Computed values

formula	symmetry	theory	remark	atomic volume [A^3/atom]	lab value
PdRhAg	P2/m	r2SCAN	-	15.2	-
Mg2Hf2CuAgZn2	P-4m2	PBEsol	-	16.8	-
MgYAl intermetallic	P63/mmc	SOGGA	-	22.2	-
HfTa3Si2 (hafnium tantalum silicide)	Fmm2	r2SCAN	-	16.5	-
Pu2Pt intermetallic	Pnma	MACE-MPA-0 (machine-learned potential)	-	24.7	-
GaSBr	Pmn21	rVV10	-	25.8	-
BaTiSn2O6 (barium titanium tin oxide)	P4mm	MACE-MPA-0 (machine-learned potential)	doubtful: it relaxed to a cell whose proportions differ from the given one's by over 8%	14.4	-
NaLi3N12 (sodium lithium nitride)	C2/m	r2SCAN	-	11.3	-
Mg2Ru2P (magnesium ruthenium phosphide)	P4/mbm	PET-OMAD-S (machine-learned potential)	-	15.6	-
MnIr2Ga4 intermetallic	C2/m	PBEsol	-	14.9	-
PtCu3 intermetallic	R-3m	PBEsol	-	12.5	-
NaCeSe2 (sodium cerium selenide)	R-3m	r2SCAN	-	27.8	-
SrSiO3	R-3m	HSE06	-	10.7	SrSiO3 (C2/c): volume = 14.87 Å³/atom (293 K, diffraction)
BaZrIr	P4/nmm	r2SCAN	-	28.3	-
Mn2IrRh2PtGa2	P-4m2	SevenNet-0 (machine-learned potential)	-	14.2	-
Ge2TeS3	C2	PBEsol	-	26.2	-
Ta2NbW2Mo4 intermetallic	C2/m	PBEsol	-	16.1	-
Ge4Te3SSe4	P1	rev-vdW-DF2	-	29.4	-
MgRuGa intermetallic	Amm2	r2SCAN	-	14.8	-
Nb3Ru3GeSi2	P-62m	r2SCAN	-	15.0	-
KAuI4 (potassium gold iodide)	P21/c	PBEsol	-	38.1	volume = 38.89 Å³/atom (diffraction)
wurtzite AlN	-	TPSS	-	10.5	volume = 10.43 Å³/atom (diffraction)
Li2IrBr6	P-31m	r²SCAN+D3(BJ)	-	24.6	-
ZrNbFe2P2 (zirconium niobium iron phosphide)	Pmn21	HSE06	-	12.9	-
Cs2AlF5	P4/mmm	PBEsol	-	20.4	Cs2AlF5 (Pmn21): volume = 19.29 Å³/atom (295 K, diffraction)
Cd6S2Se3Te	P31m	r2SCAN	-	28.6	-
Co6BSi2	P-62m	PBEsol	-	9.8	-
tetragonal WO3	P4/nmm	PBEsol	-	13.9	volume = 13.83 Å³/atom (diffraction)
SrSnS2 (strontium tin sulfide)	Cm	PBEsol	-	25.5	-
CuGe3As4	Pmn21	PET-OMat-S (machine-learned potential)	-	23.7	-
1T-PdS2	-	rVV10	-	18.3	PdS2 (Pbca): volume = 18.99 Å³/atom (diffraction)
ZrGa2Al3 intermetallic	C2/c	r²SCAN+SOC	-	16.9	-